DFT results

crystal & space group & system & experiment & functional & remark & result \\
\hline
Ru8Si & I4/mmm & -2.4% uniaxial strain along [110] & - & HSE06 & - & DOS within ~0.2 eV of E$_F$ 0.623 states/eV per atom; strain energy E$_s$ 9.044 meV per atom; stress along the uniaxial loading direction (positive for tension) -9.032 GPa \\
ScOs$_2$Ge$_2$ & I4/mmm & - & - & MACE-MPA-0 (machine-learned potential) & - & elastic stiffness coefficient c$_{44}$ 21.20 GPa; VRH Poisson's ratio 0.394; v$_L$ (polycrystal) 4.326 km/s; polycrystalline transverse sound velocity 1.808 km/s; Θ$_D$ (elastic) 235.1 K \\
ordered K$_{0.5}$Na$_{0.5}$AlGe & P4mm & at 6 gigapascals & - & PET-OMAD-S (machine-learned potential) & without LO-TO splitting & top zone-centre optical mode 352 1/cm \\
Ta$_3$Ru$_3$Cu$_4$ & P3m1 & - & - & r2SCAN & - & atomic volume 14.4 A^3/atom \\
Fe$_3$Sn & P6$_3$/mmc & - & net moment = 1.7 μB/atom (at 2 K, by SQUID magnetometry, on a single crystal) & r2SCAN & - & magnetization M 1.99 μ_B/atom \\
Cs$_2$SI$_2$Br$_4$ & I4/mmm & - & - & PBEsol & doubtful & harmonic mean of the directional hole effective masses 0.792 m_e \\
ordered Hf$_{0.2}$Zr$_{0.6}$Ti$_{0.2}$O$_2$ & R3m & - & - & r2SCAN & - & lattice constant a 3.567 angstrom; unit-cell parameter c 43.21 angstrom; mass density 6.905 g/cm^3; mean nearest-neighbour distance 2.142 angstrom \\
ordered Al$_{0.75}$Ga$_{0.25}$O & C2 & -1% biaxial strain parallel to (001) & - & vdW-DF3-opt2 & doubtful & harmonic mean of the directional hole effective masses 1.130 m_e \\